First-principles data

SnAg4Sc (space group #216) by DFT (r2SCAN) -> average volume per atom 19.6 A^3/atom
Cu5Ag6Co (space group #71) by EAM (force field) -> B0 120 GPa
WNbCN (space group #156), at 12 GPa by DFT-PBEsol -> average volume per atom 10.3 A^3/atom
NbNi (space group Pmma), +2.4% uniaxial strain along [001], other dimensions held by PET-OMat-S (machine-learned potential) -> energy difference ΔE with respect to the unstrained lattice 7.652 meV/atom, axial stress under uniaxial loading (tensile positive) 6.761 GPa
TlAg2NaSe2 (space group #164) by hybrid DFT (HSE06) -> formation enthalpy -0.51 eV atom⁻¹
InTi2 (space group #63) by DFT (r2SCAN) (remark: without LO-TO splitting) -> highest phonon wavenumber at q = 0 (without LO–TO splitting) 271 cm-1
CmO2 (space group #225) by PBEsol+U+SOC (remark: doubtful) -> density of states within about 0.2 eV of the Fermi energy 0.519 states/eV per atom
Ru8Si (space group I4/mmm), +2.4% uniaxial strain along [110] by PET-OMat-S (machine-learned potential) -> energy difference ΔE with respect to the unstrained lattice 6.252 meV/atom, axial stress under uniaxial loading (tensile positive) 6.168 GPa
Sn2C13Si (space group P3m1) by DFT (LDA) -> calculated energy gap 0.00 eV
AlB4As3P2 (space group Fmm2) by r2SCAN+rVV10 -> formation enthalpy 0.22 eV atom⁻¹
potassium hexafluorostannate(IV) (K2SnF6) (space group #225), on the lattice of Tl2SnF6 by DFT-PBEsol -> calculated energy gap 5.54 eV
RbCuGaF6 (space group P312) by SevenNet-l3i5 (machine-learned potential) -> formation enthalpy -2.37 eV atom⁻¹
Ru2TaZrBa4O12 (space group #166), -0.5% biaxial strain in the (0001) plane by DFT-PBEsol -> average volume per atom 13.9 A^3/atom
Cr2OSBr2 (space group #59), at 1 GPa by PBEsol+DMFT -> calculated energy gap 1.06 eV
Co3Mn (space group #166) by DFT (r2SCAN) -> magnetic moment 2.24 μ_B/atom; vs experiment: Co0.75Mn0.25 (alloy, Fm-3m): saturation moment per atom = 0.5 μB (magnetisation)
CoFe14Mn (space group #65), +0.5% uniaxial strain along [100] by MEAM (force field) -> average volume per atom 11.7 A^3/atom
ZnAg4Sr (space group #187) by SevenNet-0 (machine-learned potential) -> lowest ω_opt(Γ) (< 0 if imaginary) 46.20 cm-1
ordered LaP0.8Sb0.2 (space group #12), -1% biaxial strain in the (001) plane by PET-OMat-S (machine-learned potential) -> energy difference ΔE with respect to the unstrained lattice 2.338 meV/atom, average in-plane stress (tensile positive) -1.284 GPa
MnCdSSe (space group #25), spins ferromagnetic by DFT-PBEsol -> magnetic moment 1.25 μ_B/atom
HgKS (space group #12) by HSE06@PBE -> calculated lowest direct bandgap 1.852 eV
WTiRb2N4 (space group #82) by MACE-MPA-0 (machine-learned potential) -> lowest ω_opt(Γ) (< 0 if imaginary) 34.09 cm-1
Ti4CoAg8Al3 (space group P4/mmm), at 8 GPa by HSEsol -> calculated energy gap 0.00 eV
Ga2In3N2Sb3 (space group #5) by DFT (r2SCAN) -> N-site bond length averaged over the 4 nearest neighbours 2.167 angstrom
Al5B2P5As2 (space group #44) by DFT (r2SCAN) -> crystallographic density Dx 2.965 g cm⁻³, mean distance to the closest neighbouring atom 2.257 angstrom, unit-cell parameter a 3.683 angstrom, unit-cell edge length b 3.696 angstrom, lattice constant c 37.96 angstrom, Al-site bond length averaged over the 4 nearest neighbours 2.354 angstrom
Sr2CoN2O8 (space group C2/m), at 4 GPa by DFT (r2SCAN) -> highest spin moment of any atom 2.602 μB
ordered Bi2Te2Se0.5S0.5 (space group #10), -1.5% uniaxial strain along [010] by GFN1-xTB (tight binding) (remark: doubtful: it relaxed to a cell whose proportions differ from the given one's by over 8%) -> energy difference ΔE with respect to the unstrained lattice 0.663 meV/atom, axial stress under uniaxial loading (tensile positive) -0.509 GPa
NbPb2N3 (space group #15) by hybrid DFT (HSE06) -> calculated lowest direct bandgap 2.109 eV
Co3Si (space group #194), -1.5% uniaxial strain along [1-100] by GFN1-xTB (tight binding) -> average volume per atom 10.4 A^3/atom
SiCoGe (space group #62), +1% uniaxial strain along [010] by PBEsol+DMFT -> largest lasting magnetic moment of any d shell in the paramagnetic regime 0.145 μB, largest instantaneous d-electron local moment 1.339 μB, ratio of the quasiparticle effective mass to the band mass 1.270
AlNbHf2 (space group #63), -1% uniaxial strain along [001] by DFT (r2SCAN) -> unit-cell parameter a 6.384 angstrom, unit-cell edge length b 9.948 angstrom, lattice constant c 4.840 angstrom, crystallographic density Dx 10.30 g cm⁻³, mean distance to the closest neighbouring atom 2.892 angstrom, distance from hafnium to the closest atom in its first coordination shell 2.880 angstrom
BaNiCu2 (space group R-3m) by DFT (r2SCAN) -> second-order elastic constant C13 21.76 GPa, second-order elastic constant C33 103.3 GPa, second-order elastic constant C44 7.83 GPa, Poisson's ratio (Hill) 0.342
FeMn (space group #221) by DFT (r2SCAN) (remark: doubtful; without LO-TO splitting) -> highest phonon wavenumber at q = 0 (without LO–TO splitting) 261 cm-1